Formula	Symmetry	System	Theory	Remark	Result	expt.
ScFeCo	Imma	-	SevenNet-l3i5 (machine-learned potential)	-	ΔE$_f$ -0.4 eV atom⁻¹	-
HfZr3S8	C2/m	+5.4% shear strain between [010] and [100]	LAK	-	calculated minimum direct band gap 1.435 eV	-
SnPdCuAu	#40	-	r2SCAN+rVV10	-	calculated energy band gap 0.0 eV	-
FeCSi	#12	AFM, alternating (010) planes	PBEsol	-	total magnetic moment per atom 0.0 μ_B/atom	-
Pb$_6$Ir$_7$Y$_4$	#229	-	PET-OMAD-S (machine-learned potential)	-	bulk modulus K 133 GPa	-
YMnNi4	F-43m	-	LDA	-	total magnetic moment per atom 0.9 μ_B/atom	-
ZrPbO$_3$	#38	+3% [100]/[010] shear strain	r2SCAN	-	average electron effective mass 0.36 m0	-
CdGeZn2O4	P2/m	-	r2SCAN	-	density 6.899 g/cm^3; mean distance to the closest neighbouring atom 2.208 Å; lattice parameter a 5.466 Å; unit-cell edge length b 3.170 Å; c lattice constant 5.585 Å; β angle of the conventional unit cell 109.2 °	-
CdBaO$_2$	#123	-	HISS	-	bulk modulus K 101 GPa	-
ordered Sn$_{0.5}$Ge$_{0.5}$S$_{0.5}$Se$_{1.5}$	#11	-	LDA	doubtful: the gap is so narrow that the bands may be crossed or inverted	calculated energy band gap 0.1 eV	-
CuLi$_7$	#65	+3% [010]/[100] shear strain	PBEsol	-	density of states within about 0.2 eV of the Fermi energy 0.386 states/eV per atom; E$_{strain}$ 0.580 meV per atom; shearing stress 0.382 GPa	-
FeAu3F7	Cmmm	-	PET-OMat-S (machine-learned potential)	doubtful: it relaxed to a cell whose proportions differ from the given one's by over 8%	lowest zone-centre optic mode frequency (negative when imaginary) 24.11 1/cm	-
ordered GeSe$_{0.5}$Te$_{0.5}$	#31	-	LDA	-	average volume per atom 23 Å³ per atom	-
Ga$_2$Sr$_3$As$_4$	#12	uniaxial strain ε = +1% along [010]	r2SCAN	-	lattice parameter a 14.23 Å; unit-cell edge length b 4.291 Å; c lattice constant 10.29 Å; density 4.677 g/cm^3; mean distance to the closest neighbouring atom 2.651 Å; smallest first-neighbour distance of arsenic 2.406 Å	unstrained Ga2Sr3As4 (C2/c): density = 4.847 g/cm³ (single crystal, 200 K, calculated from X-ray cell)
Cr$_2$Ti	#227	at 8 GPa	PBEsol	-	average volume per atom 13 Å³ per atom	Cr2Ti (P63/mmc) at ambient pressure: volume = 14.05 Å³/atom (diffraction)
PtCo$_2$PdGe$_2$	#38	at 4.5 GPa	PBEsol	-	lattice parameter a 5.140 Å; unit-cell edge length b 4.394 Å; c lattice constant 6.955 Å; density 11.94 g/cm^3; mean distance to the closest neighbouring atom 2.415 Å; smallest first-neighbour distance of germanium 2.387 Å	-